Simulation summary

Mn1 Ni4 in No. 139 by PET-OMat-S (machine-learned potential) → modulus of rigidity (Hill average) 93.77 GPa, isotropic Young's modulus in the Voigt–Reuss–Hill (VRH) scheme 222.1 GPa, C11 254.2 GPa, C12 -16.09 GPa, C13 93.03 GPa, C33 228.2 GPa; vs lab value: Mn1 Ni4 (alloy, Fm-3m): Young's modulus 191 GPa (nanoindentation)
zinc-blende SiC by PBE → modulus of rigidity (Hill average) 187.0 GPa, isotropic Young's modulus in the Voigt–Reuss–Hill (VRH) scheme 433.7 GPa, C11 383.6 GPa, C12 126.8 GPa, C44 240.5 GPa, Poisson's ratio (Voigt–Reuss–Hill average) 0.160; vs lab value: shear modulus 192 GPa (zinc blende (3C, beta), quoted earlier experiment), Young's modulus 414 GPa (polycrystal, chemically vapor-deposited), C11 390 GPa (cubic), C12 142 GPa (zinc blende (3C, beta), quoted earlier experiment), C44 252 GPa (β (zincblende)), Poisson's ratio 0.16 (β, cubic, polycrystal, chemical vapor deposited)
Au4AsP5 in Cm by PET-OMat-S (machine-learned potential) → modulus of rigidity (Hill average) 28.90 GPa, isotropic Young's modulus in the Voigt–Reuss–Hill (VRH) scheme 77.38 GPa, highest Gamma-point phonon wavenumber of the calculated cell 447.0 cm⁻¹, mixing enthalpy with respect to C2/m Au2P3 and C2/m Au2As3 -9.907 meV atom⁻¹, Poisson's ratio (Voigt–Reuss–Hill average) 0.339, polycrystalline P-wave velocity 3.736 km/s
Ca9Sn2GeO3 in P-3m1 by SevenNet-l3i5 (machine-learned potential) → modulus of rigidity (Hill average) 33.26 GPa, isotropic Young's modulus in the Voigt–Reuss–Hill (VRH) scheme 83.77 GPa, highest Gamma-point phonon wavenumber of the calculated cell 305.8 cm⁻¹, mixing enthalpy with respect to Pm-3m Ca3SnO and Pm-3m Ca3GeO 0.460 meV atom⁻¹
Au3 Cu1 Sn4 in No. 12 by PET-OMAD-S (machine-learned potential) → modulus of rigidity (Hill average) 25.24 GPa, isotropic Young's modulus in the Voigt–Reuss–Hill (VRH) scheme 68.90 GPa
AlIn3Ga2N6 in P1 by GFN1-xTB (tight binding) → modulus of rigidity (Hill average) 37.40 GPa, isotropic Young's modulus in the Voigt–Reuss–Hill (VRH) scheme 98.16 GPa, highest Gamma-point phonon wavenumber of the calculated cell 494.8 cm⁻¹, mixing enthalpy with respect to P31m AlIn5N6 and P31m AlGa5N6 -61.07 meV atom⁻¹, Poisson's ratio (Voigt–Reuss–Hill average) 0.312, empirical Vickers hardness estimate 5.647 GPa
Ge1 N4 O2 Si2 Zr1 in No. 1 by MACE-MPA-0 (machine-learned potential) → modulus of rigidity (Hill average) 46.78 GPa, isotropic Young's modulus in the Voigt–Reuss–Hill (VRH) scheme 119.8 GPa, highest Gamma-point phonon wavenumber of the calculated cell 886.9 cm⁻¹, mixing enthalpy with respect to Cc GeSiN2O and Cc ZrSiN2O 58.55 meV atom⁻¹
K9Te3H2F in P-3m1 by PET-MAD-S 1.6 (machine-learned potential) → modulus of rigidity (Hill average) 12.85 GPa, isotropic Young's modulus in the Voigt–Reuss–Hill (VRH) scheme 31.45 GPa, highest Gamma-point phonon wavenumber of the calculated cell 705.2 cm⁻¹, mixing enthalpy with respect to Pm-3m K3TeF and Pm-3m K3TeH -2.047 meV atom⁻¹
Al3GaP4 in P-43m by GFN1-xTB (tight binding) → modulus of rigidity (Hill average) 36.48 GPa, isotropic Young's modulus in the Voigt–Reuss–Hill (VRH) scheme 91.88 GPa, highest Gamma-point phonon wavenumber of the calculated cell 369.1 cm⁻¹, mixing enthalpy with respect to F-43m GaP and F-43m AlP -35.36 meV atom⁻¹, Poisson's ratio (Voigt–Reuss–Hill average) 0.259, empirical Vickers hardness estimate 5.508 GPa
ordered In0.5Al0.5N in No. 31 by MACE-MPA-0+D3(BJ) (machine-learned potential) → modulus of rigidity (Hill average) 71.68 GPa, isotropic Young's modulus in the Voigt–Reuss–Hill (VRH) scheme 185.0 GPa
SrHfBi6 in P4/mmm by PET-OMat-S (machine-learned potential) → modulus of rigidity (Hill average) 6.34 GPa, isotropic Young's modulus in the Voigt–Reuss–Hill (VRH) scheme 18.21 GPa, C11 56.25 GPa, C12 42.66 GPa, C13 44.85 GPa, C33 53.55 GPa
NaBiSn2O6 in R3 by MACE-MPA-0 (machine-learned potential) → modulus of rigidity (Hill average) 57.29 GPa, isotropic Young's modulus in the Voigt–Reuss–Hill (VRH) scheme 146.3 GPa, C11 206.3 GPa, C12 96.95 GPa, C13 60.77 GPa, C33 155.0 GPa
Cu5 Ni2 in No. 166 by PET-OMat-S (machine-learned potential) → modulus of rigidity (Hill average) 64.38 GPa, isotropic Young's modulus in the Voigt–Reuss–Hill (VRH) scheme 170.4 GPa, C11 275.4 GPa, C12 115.0 GPa, C13 94.93 GPa, C33 285.7 GPa
Br2 K2 O1 Rb2 in No. 44 by SevenNet-0 (machine-learned potential) → modulus of rigidity (Hill average) 9.70 GPa, isotropic Young's modulus in the Voigt–Reuss–Hill (VRH) scheme 24.67 GPa, Poisson's ratio (Voigt–Reuss–Hill average) 0.271
ordered TiNiGe0.5Si0.5 in No. 11 by PET-OMat-S (machine-learned potential) → modulus of rigidity (Hill average) 80.28 GPa, isotropic Young's modulus in the Voigt–Reuss–Hill (VRH) scheme 206.3 GPa, Poisson's ratio (Voigt–Reuss–Hill average) 0.285, polycrystalline P-wave velocity 6.462 km/s, transverse sound velocity vt of the polycrystalline aggregate 3.543 km/s, θD from the mean sound velocity 492.9 K
ordered In0.5Ga0.5Se0.5Te0.5 in No. 160 by PBE+D3 (remark: doubtful) → modulus of rigidity (Hill average) 14.82 GPa, isotropic Young's modulus in the Voigt–Reuss–Hill (VRH) scheme 37.10 GPa, C11 61.16 GPa, C12 17.87 GPa, C13 10.79 GPa, C33 33.97 GPa